First-principles data

r2SCAN+rVV10 gives Li₃AlSb₂ (Cmce) a volume per atom of 22.4 Å3/atom.

In the lab, SrNi2V2O8 (I41cd) shows a volume of 11.84 Å³/atom (diffraction). r2SCAN+U gives SrNi₂V₂O₈ (R-3) a volume per atom of 11.9 Å3/atom.

r2SCAN+U gives FeAsO3 (Pnma) a volume per atom of 10.9 Å3/atom.

r2SCAN+rVV10 gives Cs₂C₁₄Te₃ (P1) a volume per atom of 20.9 Å3/atom.

DFT (r2SCAN) predicts that Li13Ag3Co16C64O64 (R3m) has a volume per atom of 17.3 Å3/atom.

DFT-PBEsol gives Rh₅Pd₂ (R-3m) a volume per atom of 13.8 Å3/atom.

DFT (r2SCAN) gives TbOs₂P (P2₁/c) (non-spin-polarized) a volume per atom of 16.7 Å3/atom.

DFT (r2SCAN) gives ScPt5Te2 (I4/mmm) a volume per atom of 20.6 Å3/atom.